Calculated properties

formula, symmetry, functional, elastic Debye temperature [K], measured
KICl2, R-3m, DFT (PBEsol), 113.2, -
ε-titanium(II) hydride, "I4/mmm, #139", DFT (PBEsol), 450.3, -
cobalt monogermanide, "Pm-3m, #221", DFT (r2SCAN), 300.9, "CoGe (P213): Debye temperature = 403 K (calorimetric, T^3 term of the low-temperature heat capacity)"
Tc, Fm-3m, DFT (PBEsol), 498.8, "Tc (A3, P63/mmc): Debye temperature = 411 K"